compound & symmetry & theory & bulk modulus [GPa] & observed \\
\hline
MoSeTe & Pm, #6 & PBE+D3(BJ) & 49 & - \\
Mn-Fe compound Mn$_{2}$Fe$_{3}$ & Fmmm, #69 & PET-OMat-S (machine-learned potential) & 182 & Mn2Fe3 (alloy, Fm-3m): bulk modulus = 123 GPa (293 K, ultrasonic pulse-echo overlap) \\
CaMgSe2 & P4/mmm & DFT (PBEsol) & 57 & - \\
SnGeSi$_{2}$O$_{8}$ & P1, #1 & SevenNet-0 (machine-learned potential) & 38 & - \\
Al$_{3}$GaSbAs$_{3}$ & Amm2, #38 & DFT (PBEsol) & 64 & - \\
VTl$_{3}$SeS$_{3}$ & R3m, #160 & MACE-MPA-0 (machine-learned potential) & 26 & - \\
Fe-Co-Ni compound FeCoNi & I4mm, #107 & EAM (force field) & 155 & FeCoNi (alloy, Fm-3m): bulk modulus = 177 GPa (from single-crystal sound velocities) \\
Sn$_{2}$SiGeO$_{8}$ & Immm, #71 & rigid-ion Morse (force field) & 253 & - \\